DFT results

1. C3 Sb1 (space group P-3m1): r2SCAN+rVV10 bulk modulus B 74 GPa
2. Bi1 Sb1 Ti6 (space group Pmna): PBE bulk modulus B 111 GPa
3. Pd3 Sb2 Sn7 (space group P3m1), non-spin-polarized: r2SCAN bulk modulus B 72 GPa
4. Ca2B2O5 (dicalcium diborate) (space group P-1): r2SCAN bulk modulus B 91 GPa
5. calcite-type iron(III) borate (space group R-3c): r2SCAN bulk modulus B 193 GPa [experiment: bulk modulus = 188 GPa (synchrotron powder XRD in a diamond anvil cell at room temperature)]
6. ScVW2B6 (space group Amm2): r2SCAN bulk modulus B 290 GPa
7. CrMnOsGa (space group F-43m): r2SCAN bulk modulus B 174 GPa
8. Co2 Sn2 Ti1 (space group P-3m1): r2SCAN bulk modulus B 144 GPa